DFT-PBEsol predicts that tetragonal PdMn3Ti4 [P4/mmm, tetragonal] (+0.8% strain applied along the [110] axis) has a mean atomic volume of 13.4 A^3/atom. rev-vdW-DF2 predicts that hexagonal ScGa2B3N6 [P-62m, hexagonal] (remark: doubtful: it relaxed to a cell whose proportions differ from the given one's by over 8%) has a mean atomic volume of 13.3 A^3/atom. hybrid DFT (HSE06) predicts that A15 PtMo3 (at 5 gigapascals) has a mean atomic volume of 15.0 A^3/atom. Measurements on PtMo3 (Pm-3n) at ambient pressure find a volume of 15.50 Å³/atom (diffraction). SCAN gives B2 AlIr a mean atomic volume of 13.1 A^3/atom. DFT (r2SCAN) gives monoclinic Al2NiCo3 [Cm, monoclinic] ((100) biaxial strain, ε = -1.6%) a mean atomic volume of 11.7 A^3/atom. DFT (r2SCAN) predicts that Pt2Sn3 [P21/m] has a mean atomic volume of 22.9 A^3/atom. Experiment gives Pt2Sn3 (P63/mmc) a volume of 21.08 Å³/atom (diffraction). SevenNet-0 (machine-learned potential) predicts that orthorhombic Mo6W2Nb3Ta [Immm, orthorhombic] (at 9 gigapascals) has a mean atomic volume of 16.1 A^3/atom. MS0 gives tetragonal HgLiTlTe2 [I-4m2, tetragonal] a mean atomic volume of 29.6 A^3/atom. GAM gives tetragonal Pb4As2O [I4mm, tetragonal] a mean atomic volume of 29.2 A^3/atom. PET-OMat-S (machine-learned potential) gives tetragonal Zn6NiMn [I4/mmm, tetragonal] (at 3 gigapascals) (remark: doubtful) a mean atomic volume of 12.8 A^3/atom. MACE-MPA-0 (machine-learned potential) gives cubic chromium monosilicide [P213, cubic] a mean atomic volume of 12.5 A^3/atom. When CrSi (P213) is measured, the volume is 12.33 Å³/atom (diffraction). hybrid DFT (HSE06) predicts that Li14Mn2O9 [P-3] (+3% biaxial strain in the (0001) plane) has a mean atomic volume of 9.6 A^3/atom. hybrid DFT (HSE06) predicts that manganese aluminium boride MAB phase has a mean atomic volume of 8.8 A^3/atom. In the lab, it shows a volume of 9.35 Å³/atom (diffraction). PET-OMAD-S (machine-learned potential) gives tetragonal TaZr4C4 [I4/m, tetragonal] a mean atomic volume of 13.7 A^3/atom. DFT-PBEsol predicts that Ti3MoPd2 [P-3m1] (at 4 GPa) has a mean atomic volume of 14.8 A^3/atom. PET-OMAD-S (machine-learned potential) gives orthorhombic Al5Pt3Ti [Imm2, orthorhombic] (+3% strain applied along the [100] axis) a mean atomic volume of 17.5 A^3/atom. PET-OMat-S (machine-learned potential) gives hexagonal InNi3 [P63/mmc, hexagonal] (-0.8% strain applied along the [0001] axis) a mean atomic volume of 13.0 A^3/atom. DFT-PBEsol predicts that Hf3Rh4Ni [P4/mmm] has a mean atomic volume of 15.6 A^3/atom. DFT (r2SCAN) predicts that trigonal Nb2LiNaS4 [P-3m1, trigonal] has a mean atomic volume of 16.9 A^3/atom. PBEsol+U predicts that cubic zinc fluorotitanate [Fm-3m, cubic] has a mean atomic volume of 13.9 A^3/atom. DFT (r2SCAN) gives rhombohedral AgPd2RhMg4 [R-3m, rhombohedral] ((0001) biaxial strain, ε = +1%) a mean atomic volume of 16.1 A^3/atom. SevenNet-l3i5 (machine-learned potential) predicts that orthorhombic TaTe3Se [Ama2, orthorhombic] has a mean atomic volume of 29.5 A^3/atom. PET-OMat-S (machine-learned potential) gives rhombohedral VAg3Sc3Se8 [R-3m, rhombohedral] a mean atomic volume of 23.1 A^3/atom. DFT (r2SCAN) predicts that monoclinic SnInAg [C2/m, monoclinic] (+2% strain applied along the [001] axis) has a mean atomic volume of 24.9 A^3/atom.